Computed values

Compound, Symmetry, System, Method, Result, experiment
SrCa3S4, #221, -, PET-OMAD-S (machine-learned potential), transverse wave speed cT in a polycrystalline solid 3.565 km s⁻¹; Debye temperature from elastic constants 410.3 K, -
C, #227, at a pressure of 9 GPa, DFT-PBE, Poisson's ratio (Hill) 0.083; polycrystalline longitudinal sound velocity 18.20 km s⁻¹; transverse wave speed cT in a polycrystalline solid 12.28 km s⁻¹; Debye temperature from elastic constants 2250 K, "C (diamond, Fd-3m) at ambient pressure: Poisson's ratio = 0.07 (indenter), longitudinal speed of sound = 18 km/s (293 K), transverse speed of sound = 12.3 km/s (derived from measured elastic constants), Debye temperature = 1840 K (calorimetric, specific heat)"
CsCl-type AuZn, -, -, DFT-PBE, density of states N(E) averaged over approximately EF ± 0.2 eV 0.227 states/eV per atom, -
hcp Mg, -, -, PBE+rVV10L, lowest zone-center optical phonon frequency (negative if imaginary) 127.7 cm-1, -
GaBP2, #115, -, B3PW91, theoretical minimum vertical band gap 1.948 eV, -
6H-SiC, #186, -, PBE0@PBE, theoretical bandgap energy 3.6 eV, "band gap = 3.0 eV (6H, UV-Vis-NIR transmission)"
hcp Re, -, -1.2% (0001) biaxial strain, DFT-PBE, theoretical bandgap energy 0.0 eV, "unstrained Re (P63/mmc): band gap = 0 eV (a metal, no gap)"
antiperovskite Ca3NSb, -, -, DFT-PBEsol, K0 62 GPa, -